hexagonal ordered Ta0.5Nb0.5Co2 (P-6m2), opposite spins on successive (11-20) layers
functional: DFT-PBEsol
average volume per atom: 12 Å^3/atom

cubic Ga12Th (Fm-3m)
functional: PET-OMat-S (machine-learned potential)
ΔEf: 0.1 eV/atom

SnSTe (P3m1), at 6 GPa
functional: PBE+D3(BJ)
D(E) averaged from about 0.4 eV below to about 0.4 eV above EF: 0.398 states/eV per atom

rhombohedral ordered PbSe0.2Te0.8 (R-3m), -3% [11-20] uniaxial strain
functional: DFT (LDA)
average volume per atom: 31 Å^3/atom

trigonal Sn2CuPt (P-3m1)
functional: PET-OMAD-S (machine-learned potential)
lowest q = 0 optical phonon frequency ν_opt (minus sign if imaginary): 101.5 1/cm

WC (Cmcm), -2.4% uniaxial strain along [100]
functional: DFT-PBEsol
average volume per atom: 11 Å^3/atom
experiment: unstrained WC (P-6m2): volume 10.38 Å³/atom (300 K, diffraction)

rhombohedral GaTiO3 (R3c)
functional: DFT-PBEsol
D(E) averaged from about 0.2 eV below to about 0.2 eV above EF: 0.564 states/eV per atom
spin polarization near EF: 96.69 %
maximum spin magnetic moment on a single atom: 0.843 μB

InGaSb2 (Pmmn), at 2 GPa
functional: DFT-PBEsol
crystallographic density Dx: 7.215 g/cm^3
mean nearest-neighbour distance: 2.857 angstrom
minimum distance from In to its nearest neighbors: 2.891 angstrom
d_max from In to its first coordination shell: 3.091 angstrom
relative volume variation: -17.64 %

trigonal CrMo7N8 (P3m1), (0001) biaxial strain, ε = +1.2%
functional: BLYP
remark: doubtful: the average over energy may be far from the value at the Fermi level itself, and can even change the other way
D(E) averaged from about 0.4 eV below to about 0.4 eV above EF: 0.456 states/eV per atom

MgO (Fm-3m), +0.8% biaxial strain in the (001) plane
functional: rigid-ion Morse (force field)
energy difference ΔE with respect to the unstrained lattice: 1.193 meV per atom
mean in-plane stress σ∥ (positive = tensile): 2.457 GPa

rhombohedral Bi2Se3 (R-3m), (0001) biaxial strain, ε = +2%
functional: GFN1-xTB (tight binding)
average volume per atom: 26 Å^3/atom
experiment: unstrained Bi2Se3 (R-3m): volume 28.38 Å³/atom (diffraction)

monoclinic ordered Cs0.5Rb0.5Cl4 (Pc)
functional: PET-OMat-S (machine-learned potential)
remark: without LO-TO splitting
highest-frequency Γ mode without LO–TO splitting: 378 1/cm

rhombohedral MnZnS2 (R3m)
functional: SevenNet-0 (machine-learned potential)
remark: not the ground state; without LO-TO splitting
highest-frequency Γ mode without LO–TO splitting: 299 1/cm

hexagonal B2NP (P-6m2)
functional: vdW-DF2
incompressibility: 80 GPa

AlCu (Pm-3m)
functional: SevenNet-0 (machine-learned potential)
ΔEf: -0.2 eV/atom
experiment: AlCu (η2, C2/m): formation enthalpy -39.9 kJ/mol

WMoAl10 (P312), at 4 GPa
functional: DFT (LDA)
average volume per atom: 14 Å^3/atom

orthorhombic Nb2ZrHf2N5 (Immm), (001) biaxial strain, ε = +2.25%
functional: PET-OMAD-S (machine-learned potential)
average volume per atom: 11 Å^3/atom

CoZnSiO4 (Imma), +2% biaxial strain in the (100) plane, other dimensions held
functional: DFT-PBEsol
maximum spin magnetic moment on a single atom: 2.506 μB
energy difference ΔE with respect to the unstrained lattice: 9.899 meV per atom
mean in-plane stress σ∥ (positive = tensile): 8.072 GPa

Ti2GeSi3 (C2), -4.5% biaxial strain in the (001) plane, other dimensions held
functional: PET-OMat-S (machine-learned potential)
energy difference ΔE with respect to the unstrained lattice: 62.33 meV per atom
mean in-plane stress σ∥ (positive = tensile): -17.10 GPa

hexagonal AlMo4C3 (P63/mmc), constrained to the Nb4AlC3 lattice
functional: DFT (LDA)
D(E) averaged from about 0.4 eV below to about 0.4 eV above EF: 0.660 states/eV per atom

Li2SrSiO4 (P3121)
functional: rigid-ion Morse (force field)
average volume per atom: 12 Å^3/atom

tetragonal ordered W0.5Mo0.5O3 (P4/mmm), at 5 GPa
functional: vdW-DF2
D(E) averaged from about 0.2 eV below to about 0.2 eV above EF: 0.116 states/eV per atom

hexagonal ordered Cd0.5Mg0.5 (P-6m2), constrained to the CdZn lattice
functional: DFT-PBE
D(E) averaged from about 0.2 eV below to about 0.2 eV above EF: 0.290 states/eV per atom
average Fermi velocity: 11.93 10⁵ m/s
isotropic shear modulus μ (Hill approximation): 27.95 GPa
Hill Young's modulus EH: 74.67 GPa
C11: 157.7 GPa
C12: 75.29 GPa

NaC12, ultrathin sheet
functional: DFT-PBE
work function Φ: 3.5 eV

monoclinic ordered PdSi0.25Ge0.75 (Pm)
functional: DFT-PBE
D(E) averaged from about 0.2 eV below to about 0.2 eV above EF: 0.300 states/eV per atom

tetragonal TiScLa2O6 (P4/mmm), at 3 GPa
functional: DFT-r2SCAN
remark: doubtful
maximum spin magnetic moment on a single atom: 0.521 μB

NbTiCSi (P4/mmm)
functional: DFT-PBE
D(E) averaged from about 0.2 eV below to about 0.2 eV above EF: 0.450 states/eV per atom
average Fermi velocity: 4.839 10⁵ m/s

orthorhombic NiCeSi2 (Cmcm), -3% biaxial strain parallel to (001), zero out-of-plane strain
functional: PBE+rVV10L
D(E) averaged from about 0.2 eV below to about 0.2 eV above EF: 0.945 states/eV per atom

ZrTiO4 (P21/m)
functional: SCAN
me*: 1.34 m_e

trigonal AlIn2P2As (P3m1), (0001) biaxial strain, ε = -3%
functional: DFT-PBE
me*: 0.08 m_e

trigonal Ni2NBr (P3m1)
functional: PET-OMat-S (machine-learned potential)
lowest q = 0 optical phonon frequency ν_opt (minus sign if imaginary): -55.38 1/cm

tetragonal Ti2MgSrO6 (I4mm)
functional: DFT-PBE
remark: without LO-TO splitting
highest-frequency Γ mode without LO–TO splitting: 820 1/cm